With r²SCAN, we obtain for AlPO$_{4}$ (P6$_{4}$22) (under biaxial strain of +1% in the (0001) plane) a lattice constant a of 5.166 Å, a lattice constant c of 11.12 Å, a density of 2.365 g/cm³, a mean distance to the nearest neighbour of 1.556 Å, a shortest distance from Al to its first shell of neighbours of 1.733 Å and a longest distance from Al to its first shell of neighbours of 1.733 Å. Experimentally, unstrained AlPO4 (high-quartz, P6422) has a = 5.029, c = 11.05 Å (high-temperature form). Experimentally, unstrained AlPO4 (rhombohedral) has a density of 2.56 g/cm³ (298 K). Calculations on FeW3 (Fm-3m) with GGA-PBEsol yield a lattice constant a of 6.160 Å, a density of 17.26 g/cm³ and a mean distance to the nearest neighbour of 2.667 Å. With r²SCAN, we obtain for Ta$_{2}$Ni$_{5}$Pd$_{5}$ (Pmmm) (-3% [010] uniaxial strain) a lattice constant a of 3.765 Å, a lattice constant b of 3.733 Å, a lattice constant c of 11.43 Å, a density of 12.27 g/cm³, a mean distance to the nearest neighbour of 2.624 Å and a shortest distance from Ta to its first shell of neighbours of 2.581 Å. With HSE, we obtain for wurtz-stannite Cu$_{2}$CdSiS$_{4}$ (at 5 gigapascals) a lattice constant a of 7.508 Å, a lattice constant b of 6.343 Å, a lattice constant c of 6.161 Å, a density of 4.480 g/cm³, a mean distance to the nearest neighbour of 2.199 Å and a shortest distance from Cd to its first shell of neighbours of 2.500 Å. When Cu2CdSiS4 (Pmn21) is measured, a = 7.6, b = 6.48, c = 6.25 Å (diffraction, on the paper's own axes). When Cu2CdSiS4 (orthorhombic, Pmn21) at ambient pressure is measured, the density is 4.27 g/cm³ (X-ray density). Calculations on TiSiC$_{2}$ (P6$_{3}$mc) (-1.5% [11$\bar{2}$0] uniaxial strain) with r²SCAN yield a lattice constant a of 3.181 Å, a lattice constant c of 10.71 Å, a density of 3.574 g/cm³, a mean distance to the nearest neighbour of 1.925 Å, a shortest distance from Ti to its first shell of neighbours of 1.991 Å and a longest distance from Ti to its first shell of neighbours of 2.081 Å. With rev-vdW-DF2, we obtain for PdSe$_{6}$Br$_{2}$ (P$\bar{1}$) (remark: doubtful) a lattice constant a of 4.326 Å. Measurements on it find a = 4.395, b = 7.605, c = 7.992 Å (X-ray diffraction, on the paper's own axes). With HSE06+D3, we obtain for CSe (Pnma) (at 0.5 GPa) a lattice constant a of 8.191 Å, a lattice constant b of 6.729 Å, a lattice constant c of 4.213 Å, a density of 2.602 g/cm³, a mean distance to the nearest neighbour of 1.659 Å and a mean distance from the Se site to its first shell of neighbours of 1.659 Å. Calculations on V$_{2}$CrCo$_{9}$ (P4/mmm) with r²SCAN yield a lattice constant a of 3.464 Å, a lattice constant c of 10.40 Å, a density of 9.106 g/cm³ and a mean distance to the nearest neighbour of 2.434 Å. Calculations on AgInTeSe (C2) with HSE yield a lattice constant a of 8.989 Å, a lattice constant b of 12.33 Å, a lattice constant c of 6.301 Å, a density of 5.722 g/cm³ and a mean distance to the nearest neighbour of 2.687 Å. Calculations on LaYO$_{3}$ (P$\bar{6}$m2) with HSE yield a lattice constant a of 6.136 Å, a lattice constant c of 3.136 Å, a density of 4.478 g/cm³, a mean distance to the nearest neighbour of 2.331 Å, a shortest distance from Y to its first shell of neighbours of 2.307 Å and a longest distance from Y to its first shell of neighbours of 2.307 Å. Calculations on BeCu$_{2}$PbSe$_{4}$ (Ama2) with r²SCAN yield a lattice constant a of 7.945 Å, a lattice constant b of 7.975 Å, a lattice constant c of 11.38 Å, a density of 6.071 g/cm³, a mean distance to the nearest neighbour of 2.363 Å and a shortest distance from Se to its first shell of neighbours of 2.267 Å. With GGA-PBEsol, we obtain for Ni$_{3}$Al (Cmmm) a lattice constant a of 5.112 Å, a lattice constant c of 2.689 Å, a density of 7.696 g/cm³ and a mean distance to the nearest neighbour of 2.446 Å. When Ni3Al (L12, Pm-3m) is measured, the density is 7.4 g/cm³. Calculations on C$_{52}$H$_{46}$O$_{4}$ (P$\bar{1}$) with HSE06+D3 yield a lattice constant a of 8.810 Å, a lattice constant b of 9.108 Å, a lattice constant c of 11.83 Å, a density of 1.295 g/cm³ and a mean distance to the nearest neighbour of 1.128 Å. In experiments on C52H46O4 (P-1), a = 8.924, b = 9.155, c = 11.963 Å (single crystal, 100 K, single-crystal X-ray diffraction, on the paper's own axes). With r²SCAN, we obtain for Pb$_{2}$SnZnS$_{4}$ (P4/mmm) a lattice constant a of 4.108 Å, a lattice constant c of 11.48 Å, a density of 6.230 g/cm³ and a mean distance to the nearest neighbour of 2.640 Å. With PBE+U, we obtain for Eu$_{5}$Pb$_{2}$P$_{6}$ (Pbam) a lattice constant a of 12.45 Å, a lattice constant b of 13.21 Å and a lattice constant c of 4.283 Å. With r²SCAN, we obtain for Ag2Bi2SeS5 (Cm) (at 3 GPa) a lattice constant a of 13.05 Å, a lattice constant b of 3.862 Å, a lattice constant c of 10.45 Å, a density of 6.070 g/cm³, a mean distance to the nearest neighbour of 2.510 Å and a mean distance from the Bi site to its 6 nearest neighbours of 2.791 Å.